DFT results

crystal  space group  case  observed  theory  remark  result
C6H2B2Cl2O4  P-1, no. 2  pressure: 2 GPa  -  vdW-DF2  -  calculated energy gap 3.27 eV
TaTi2SiC4  P3m1, no. 156  under biaxial strain of -4.5% in the (10-10) plane, other dimensions fixed  -  r²SCAN+rVV10  -  average DOS within approximately ±0.2 eV of the Fermi level 0.243 states/eV per atom; energy relative to the unstrained structure 77.29 meV/atom; direction-averaged in-plane stress σip (positive for tension) -23.71 GPa
Ag2AlGaSSe3  P1  -  -  PBEsol  -  ΔEf -0.53 eV/atom
ReCo3  P63/mmc, no. 194  at the lattice parameters of ReIr3  -  HSE06  doubtful: the cell isn't fully relaxed  calculated energy gap 0.00 eV
WCo3  R-3m, no. 166  at the lattice parameters of NbCo3  -  r2SCAN  -  mean nearest-neighbor separation 2.505 Å; mean W-site bond distance (CN = 12) 2.554 Å
YWO4  Cmmm, no. 65  -  -  r2SCAN  -  K0 196 GPa
Cu3Au-type Pt3Sn  -  ε_[111] = -1%, uniaxial  -  revTPSS  -  average DOS within approximately ±0.2 eV of the Fermi level 0.305 states/eV per atom; mean Fermi speed 3.125 10⁵ m/s; energy relative to the unstrained structure 1.148 meV/atom; σ_uniaxial (tensile > 0) -2.363 GPa
ScIn3AlN5  Imm2  -  -  r²SCAN+SOC  -  conduction-band effective mass 0.16 m0
BeZnPb2As4  P1, no. 1  -  -  HSE06  -  calculated energy gap 0.00 eV
CS14  R-3m, no. 166  pressure: 1.5 GPa  -  TASK  -  calculated energy gap 3.15 eV
tetragonal Mo2B  I4/mcm  -3% biaxial strain in the (100) plane  unstrained Mo2B (I4/mcm): volume 12.15 Å³/atom (diffraction)  r2SCAN  -  atomic volume 11.8 Å3/atom
BaCa3Ni6Cu2  R3m  -  -  HSE06  -  average DOS within approximately ±0.4 eV of the Fermi level 0.402 states/eV per atom
Ba2Sr2SiGe  P-4m2, no. 115  -  -  PET-MAD-S 1.6 (machine-learned potential)  without LO-TO splitting  top zone-centre optical mode 200 1/cm
LaFCl2  R3m, no. 160  ε_[1-100] = +1.5%, uniaxial  -  HSE06+D3  -  energy relative to the unstrained structure 1.236 meV/atom; σ_uniaxial (tensile > 0) 1.154 GPa
Co4Ni3Ga  I4/mmm, no. 139  -  -  MS1  -  net magnetic moment μ 1.05 μ_B/atom
LiTaS3  Pnma, no. 62  -  -  GW (G0W0 from r²SCAN)  -  calculated minimum direct band gap 1.344 eV
PdSi4  Ccce, no. 68  -  -  PBEsol  -  ΔEf -0.10 eV/atom
MnMoO4  P4/nbm  -  -  PBEsol  not the ground state  net magnetic moment μ 0.83 μ_B/atom
AlW3  Immm, no. 71  -  -  PBEsol  -  atomic volume 15.4 Å3/atom
CaZn7O12  Im-3, no. 204  -  -  WC  -  ΔEf -0.99 eV/atom
antiperovskite Ti3AlN  -  -  -  PBEsol+DMFT  -  maximum long-time d-shell magnetic moment in the paramagnetic phase 0.196 μ_B; largest unscreened (instantaneous) d-shell local moment 1.607 μ_B; quasiparticle mass enhancement 1/Z 1.256
RuNi2Ga  P4/mmm, no. 123  at the lattice parameters of FeNi2Ga  -  r2SCAN  -  average DOS within approximately ±0.2 eV of the Fermi level 0.841 states/eV per atom; mean Fermi speed 2.999 10⁵ m/s; spin polarisation in the vicinity of the Fermi level -38.23 %
Sc3S4  C2/m, no. 12  (010) biaxial strain, ε = -1.5%  -  r2SCAN  -  unit cell dimension a 12.04 Å; length of lattice vector b 3.711 Å; c 6.312 Å; calculated density 3.159 g/cm^3; mean nearest-neighbor separation 2.540 Å; shortest center-to-vertex distance in the Sc coordination polyhedron 2.515 Å
Mg4STe3  P3m1, no. 156  -  -  r2SCAN  -  hole eff. mass (directional harmonic avg.) 0.572 m0; Voigt–Reuss–Hill shear modulus 14.31 GPa; Young's modulus (Voigt–Reuss–Hill average) 38.47 GPa; elastic modulus C11 61.23 GPa; elastic modulus C12 32.35 GPa
FrRb2TaTe4  I-42m, no. 121  -  -  PET-MAD-S 1.6 (machine-learned potential)  -  ΔEf -0.97 eV/atom
K2CuAuC4  P4/mmm, no. 123  -  -  LDA  without LO-TO splitting  top zone-centre optical mode 2012 1/cm
PbMg4S3Se2  Imm2, no. 44  at the lattice parameters of PbCd4S3Se2  -  r2SCAN  -  calculated minimum direct band gap 2.166 eV
Au2ZnSnS4  P-42c, no. 112  -  -  r2SCAN  -  calculated density 6.496 g/cm^3; mean nearest-neighbor separation 2.404 Å; unit cell dimension a 5.718 Å; c 11.04 Å; mean Au-site bond distance (CN = 4) 2.498 Å
NiZn7  Fm-3m, no. 225  -  -  SevenNet-0 (machine-learned potential)  -  K0 100 GPa
SrCa2Te3  P-3m1, no. 164  -  -  r2SCAN  -  conduction-band effective mass 0.36 m0
Cr2HfTaC2N2  C2/m, no. 12  -  -  r2SCAN  -  atomic volume 10.3 Å3/atom
Sr2LaNbO6  C2/m  -  -  vdW-DF3-opt2  -  calculated minimum direct band gap 3.465 eV